First-principles data

## ordered In0.25Ga0.375Al0.375N (Pm), +1% biaxial strain in the (100) plane
GGA-PBEsol results
lattice parameter a: 7.633 angstrom
length of lattice vector b: 3.262 angstrom
cell length c: 7.800 angstrom
crystallographic density D_x: 5.412 g/cm^3
average nearest-neighbor distance: 1.942 angstrom
d_min(In–first shell): 2.093 angstrom

## B-Ta2O5 (C2/c), at 6 GPa
r²SCAN results
lattice parameter a: 12.72 angstrom
length of lattice vector b: 4.804 angstrom
cell length c: 5.470 angstrom
crystallographic density D_x: 9.098 g/cm^3
average nearest-neighbor distance: 1.891 angstrom
d_min(Ta–first shell): 1.841 angstrom
expt.: Ta2O5 (C2/c): a = 12.785, b = 4.854, c = 5.528 Å (X-ray powder diffraction, on the paper's own axes); Ta2O5 (rhombic) at ambient pressure: density 8.2 g/cm³

## hcp magnesium metal, +1% biaxial strain in the (0001) plane
GGA-PBEsol results
lattice parameter a: 3.220 angstrom
cell length c: 5.076 angstrom
crystallographic density D_x: 1.771 g/cm^3
average nearest-neighbor distance: 3.146 angstrom
d_min(Mg–first shell): 3.146 angstrom
maximum distance from Mg to its first-shell neighbors: 3.220 angstrom
expt.: unstrained Mg (hcp, P63/mmc): a = 3.21, c = 5.21 Å (298 K), density 1.738 g/cm³ (293 K)

## NiSi3P4 (I-42m), +3% uniaxial strain along [110]
LDA results
lattice parameter a: 5.214 angstrom
cell length c: 10.17 angstrom
crystallographic density D_x: 3.208 g/cm^3
average nearest-neighbor distance: 2.185 angstrom
d_min(Ni–first shell): 2.136 angstrom
maximum distance from Ni to its first-shell neighbors: 2.142 angstrom
expt.: unstrained NiSi3P4 (I-42m): a = 5.16, c = 10.35 Å

## ordered CuAl0.5Ga0.5O2 (P-3m1), -3% biaxial strain in the (0001) plane
GGA-PBE results
lattice parameter a: 2.860 angstrom
cell length c: 11.62 angstrom
crystallographic density D_x: 5.807 g/cm^3
average nearest-neighbor distance: 1.895 angstrom
d_min(Al–first shell): 1.918 angstrom
maximum distance from Al to its first-shell neighbors: 1.918 angstrom

## rock-salt PbSe (Fm-3m), at 0.5 GPa
GGA-PBEsol results
lattice parameter a: 6.084 angstrom
crystallographic density D_x: 8.439 g/cm^3
average nearest-neighbor distance: 3.042 angstrom
d_min(Pb–first shell): 3.042 angstrom
maximum distance from Pb to its first-shell neighbors: 3.042 angstrom
volume strain ε_V: -0.917 %
expt.: PbSe (clausthalite, Fm-3m) at ambient pressure: density 8.284 g/cm³ (single crystal); PbSe (halite, Fm-3m) at ambient pressure: a = 6.124 Å (298 K)

## NaLaHf2O6 (I-42m), -2% biaxial strain in the (110) plane
r²SCAN results
lattice parameter a: 5.632 angstrom
cell length c: 8.075 angstrom
crystallographic density D_x: 7.976 g/cm^3
average nearest-neighbor distance: 2.128 angstrom
d_min(O–first shell): 2.015 angstrom
maximum distance from O to its first-shell neighbors: 2.085 angstrom

## In2VPO8 (Amm2), +2.4% biaxial strain in the (001) plane
r²SCAN results
lattice parameter a: 6.907 angstrom
length of lattice vector b: 5.679 angstrom
cell length c: 8.073 angstrom
crystallographic density D_x: 4.610 g/cm^3
average nearest-neighbor distance: 1.701 angstrom
d_min(In–first shell): 2.078 angstrom

## PtSnS2Se2 (P-3m1)
PBE+D3(BJ) results
lattice parameter a: 3.692 angstrom
cell length c: 10.81 angstrom
crystallographic density D_x: 6.972 g/cm^3
average nearest-neighbor distance: 2.556 angstrom

## PrNiP4 (praseodymium nickel phosphide) (Pbam)
GGA-PBE results
lattice parameter a: 7.502 angstrom
length of lattice vector b: 16.84 angstrom
cell length c: 3.721 angstrom

## intermetallic HoCr2Al10 (Cmcm)
GGA-PBE results
lattice parameter a: 9.047 angstrom
length of lattice vector b: 10.39 angstrom
cell length c: 9.131 angstrom

## TiNi (P4/nmm), +3% biaxial strain in the (001) plane
GGA-PBEsol results
lattice parameter a: 3.153 angstrom
cell length c: 5.459 angstrom
crystallographic density D_x: 6.519 g/cm^3
average nearest-neighbor distance: 2.498 angstrom
d_min(Ti–first shell): 2.498 angstrom
maximum distance from Ti to its first-shell neighbors: 3.153 angstrom
expt.: unstrained TiNi (phase not stated): density 6.5 g/cm³